First-principles data

crystal & symmetry & system & theory & remark & maximum zone-center phonon frequency (no LO-TO splitting) [cm^-1] & experiment \\
\hline
Pb$_2$HfTiO$_6$ & Imm2, #44 & under 12 GPa & HISS+SOC & without LO-TO splitting & 915 & - \\
pyrite-type TiO$_2$ & - & - & GFN1-xTB (tight binding) & without LO-TO splitting & 575 & TiO2 (P42/mnm): highest zone-centre phonon 828 cm⁻¹ (300 K, polarised Raman) \\
SrRu$_2$O$_6$ & P$\bar{3}$1m, #162 & +0.8% (10$\bar{1}$0) biaxial strain & PET-MAD-S 1.6 (machine-learned potential) & without LO-TO splitting & 644 & unstrained SrRu2O6 (layered hexagonal, Ru honeycomb, P-31m): highest zone-centre phonon 632.5 cm⁻¹ (powder, 300 K, polarized Raman) \\
LiTeO3F & C2/m & - & rVV10 & without LO-TO splitting & 819 & - \\
Ga$_2$PSb & R3m, #160 & - & GGA-PBEsol & without LO-TO splitting & 342 & - \\
trirutile ZnTa$_2$O$_6$ & - & - & r²SCAN & without LO-TO splitting & 891 & - \\
Pb$_4$SnS$_3$Se$_2$ & Imm2, #44 & -2% (100) biaxial strain & GGA-PBEsol & without LO-TO splitting & 218 & - \\
NbRh2Al3 & P4/mmm & -1% biaxial strain in the (001) plane & r²SCAN & without LO-TO splitting & 403 & - \\